DFT results

MACE-MPA-0 (machine-learned potential) gives BaSrZn₂Ge₂ (space group P6̄m2) a single-crystal elastic constant C44 of 23.14 GPa. PW91 gives PbZrO₂Se (space group P4/mmm) (under 10 GPa) a mean atomic volume of 17.7 Å^3/atom. DFT-PBEsol predicts that Hf₂PtGa (space group Pmmm) has a computed bandgap of 0.00 eV. PET-OMat-S (machine-learned potential) gives Na4AgCl5 (space group Immm) (-1.5% uniaxial strain along [010]) an E_strain of 0.670 meV/atom and a stress along the uniaxial loading direction (positive for tension) of -0.648 GPa. GFN1-xTB (tight binding) gives 2H-WSSe a hole effective mass (harmonic mean over directions) of 0.698 m_0. TPSS gives RuIr₃O₈ (space group C2/m) a DOS within ~0.4 eV of E_F of 0.467 states/eV per atom. DFT-PBE gives LuScPCl (space group R3m) a DOS within ~0.2 eV of E_F of 0.397 states/eV per atom and a ⟨v_F⟩ of 4.291 10⁵ m/s. DFT (LDA) gives CuIn₄GaS₈ (space group F4̄3m) (+2% equibiaxial strain in (111), other strain components zero) a DOS within ~0.4 eV of E_F of 0.083 states/eV per atom, an E_strain of 9.679 meV/atom and a direction-averaged in-plane stress σ_ip (positive for tension) of 3.587 GPa. MACE-MPA-0 (machine-learned potential) gives Mn₂Ir₃Pt₃B₂ (space group P4mm) a lowest zone-centre optic mode frequency (negative when imaginary) of 41.08 cm⁻¹. DFT-PBE gives a nanosheet of moly disulfide (biaxially strained in plane by +2.4%) a conduction-band effective mass of 0.40 m_0. TPSS gives Re₂Ag (space group Cmmm) a DOS within ~0.2 eV of E_F of 0.882 states/eV per atom. PW91 gives cubic perovskite caesium lead chloride an E_form of -1.74 eV/atom. DFT-PBEsol gives Ba2TiSnO6 (space group P4/mmm) (-3% biaxial strain in the (110) plane) a lattice strain Δd/d_0 of the (110) planes of 2.208 %. DFT-r2SCAN gives Hf₅Al₂C₃ (space group R3̄m) (under 8 GPa) a computed bandgap of 0.00 eV. DFT-PBE gives La₂TiScO₆ (space group R3̄) a magnetization M of 0.10 μ_B/atom. In the lab, ScBiO3 (C2) shows a volume of 13.73 Å³/atom (diffraction). DFT-PBEsol predicts that ScBiO3 (space group R32) has a mean atomic volume of 13.8 Å^3/atom. RPBE gives CsRbCl₂ (space group P4/mmm) ((001) biaxial strain, ε = -1%) (remark: doubtful) a hole effective mass (harmonic mean over directions) of 1.693 m_0. WC gives Pb₂SnZrO₆ (space group P4/mmm) a hole effective mass (harmonic mean over directions) of 1.628 m_0. DFT-PBE gives YInN₂ (space group P4/nmm) a mean atomic volume of 14.0 Å^3/atom. PBEsol+D3(BJ) gives wurtzite aluminium nitride a conduction-band effective mass of 0.31 m_0. DFT-r2SCAN gives AgCuNiSn (space group R3m) (under 20 GPa) a mean atomic volume of 13.4 Å^3/atom. DFT (LDA) gives a nanosheet of gallium monotelluride (biaxially strained in plane by -0.5%) a hole effective mass (harmonic mean over directions) of 0.323 m_0. HSE06@PBE predicts that Sr₂HfSnO₆ (space group C2/m) has a computed bandgap of 5.95 eV. SevenNet-0 (machine-learned potential) predicts that SrCaHf₂O₆ (space group Amm2) has an E_form of -3.35 eV/atom. PET-OMat-S (machine-learned potential) gives Au₂BiS₃ (space group P2₁/c) a mean atomic volume of 25.2 Å^3/atom. EAM (force field) gives hcp rhenium ((112̄0) biaxial strain, ε = +2%) (remark: without LO-TO splitting) a highest optical phonon frequency at Γ of 237 cm⁻¹. DFT-r2SCAN gives Al₃As₂Sb (space group P3m1) a mean atomic volume of 25.0 Å^3/atom. DFT (LDA) predicts that a nanosheet of WSeTe has a valence band maximum below the vacuum level of 5.05 eV. DFT-PBEsol predicts that BaPtCd (space group P6̄m2) has a mean atomic volume of 27.8 Å^3/atom. PBE+D3(BJ) gives tungsten triselenide (space group P4/ncc) a mean atomic volume of 27.9 Å^3/atom. HSE06@PBE predicts that Ga₂LuAlO₆ (space group R3) has a computed lowest direct bandgap of 5.142 eV. DFT-PBEsol gives BiPb₂NbO₆ (space group Pmm2) an E_form of -1.71 eV/atom.